First-principles data

Q: What does MACE-MPA-0 (machine-learned potential) give for ordered Al₀.₅In₀.₅CuO₂ in P3̄m1?
A: The volume is 12.3 Å³ per atom.

Q: What does PBEsol give for β-strontium disilicide in I4₁/amd (uniaxial strain ∥ [001]: +1.2%)?
A: The volume is 22.2 Å³ per atom.
Experiment gives unstrained SrSi2 (I41/amd) a volume of 22.63 Å³/atom (diffraction).

Task: estimate the LDA result for VO₂ (vanadium(IV) oxide) in Fm3̄m.
Answer: volume 8.4 Å³ per atom
Experiment gives VO2 (P21/c) a volume of 9.84 Å³/atom (diffraction).

Task: estimate the PBE result for HfV3N4 in Cmmm (remark: doubtful).
Answer: volume 9.6 Å³ per atom

Q: What does rev-vdW-DF2 give for ordered MoS₀.₅Te₁.₅ in Imm2 ((010)-plane biaxial strain: -1%)?
A: The volume is 23.4 Å³ per atom.

Q: What does PBE give for Ag₃CuIn₄ in Pmm2 ((001)-plane biaxial strain: +1.5%)?
A: The volume is 21.4 Å³ per atom.

Task: estimate the PBE result for ZrAg₅ in F4̄3m.
Answer: volume 18.9 Å³ per atom

Task: estimate the PET-OMAD-S (machine-learned potential) result for TiW in Pm3̄m ((001)-plane biaxial strain: +1%).
Answer: volume 15.6 Å³ per atom